Calculations on K5HBr4 [R-3m] with PET-MAD-S 1.6 (machine-learned potential) yield a volume per atom of 33.6 Å³ per atom. Calculations on C6H4BBrO2 [C2/c] with HSE06+D3 yield a volume per atom of 12.2 Å³ per atom. Measurements on C6H4BBrO2 (C2/c) find a volume of 12.09 Å³/atom (120 K, diffraction). Calculations on NbCoCu4 [F-43m] (-3% biaxial strain in the (001) plane) with DFT-r2SCAN yield a volume per atom of 11.8 Å³ per atom. With DFT-PBEsol, we obtain for ordered Hf0.5Ti0.5Zr2Si2 [P4/m] (+1% biaxial strain in the (001) plane) a volume per atom of 17.8 Å³ per atom. With DFT-PBEsol, we obtain for BeTl2SnTe4 [Fmm2] a volume per atom of 29.1 Å³ per atom. Calculations on CaSnF6 [Fm-3m] with DFT-PBEsol yield a volume per atom of 18.8 Å³ per atom. With MACE-MPA-0 (machine-learned potential), we obtain for U2PdC2 [I4/mmm] a volume per atom of 15.3 Å³ per atom. With DFT-PBEsol, we obtain for Al2BiSbO8 [Immm] a volume per atom of 10.8 Å³ per atom. Calculations on Ga7P4As3 [R3m] with vdW-DF-C09 yield a volume per atom of 21.8 Å³ per atom. With DFT (LDA), we obtain for MgSnO2 [I4mm] a volume per atom of 16.3 Å³ per atom. With DFT-PBEsol, we obtain for Ta2CN [P4/mmm] a volume per atom of 10.7 Å³ per atom. With MACE-MPA-0 (machine-learned potential), we obtain for NaMg4PAs2 [P4/mmm] a volume per atom of 24.2 Å³ per atom.